When BiAsO4 (phase not stated) is measured, the density is 7.14 g/cm³. When BiAsO4 (C2/c) is calculated with r2SCAN, the density is 8.48 g/cm³, the energy above competing phases is 143 meV/atom and the cohesive energy is 4.04 eV/atom.
We ran HSE06 on Li7N2Br (R-3m) and found that its calculated band gap is 2.46 eV.
When CrTiNbO6 (P42nm) is calculated with r2SCAN+U, the formation energy is -2.93 eV/atom.
We ran r2SCAN0 on ScInF₆ (Fm3̄m, no. 225) and found that its volume is 16.8 Å³/atom.
We ran r2SCAN on LiMnCl₃ (P1̄, no. 2) and found that its volume is 20.6 Å³/atom.
When Cs₃Cr₃Te₄ (P6₃/m, no. 176) is calculated with r2SCAN+rVV10, the largest atomic moment is 3.51 μB, the magnetisation is 0.00 T and the lead of parallel spins over the best other order is -234 meV per magnetic atom.
Measurements on CrO2 (P42/mnm) find a volume of 9.50 Å³/atom (diffraction). We ran r2SCAN+U on CrO2 (Cmcm) and found that its volume is 11.1 Å³/atom.
When KIn3S4 (R-3m) is calculated with r2SCAN, the volume is 23.9 Å³/atom.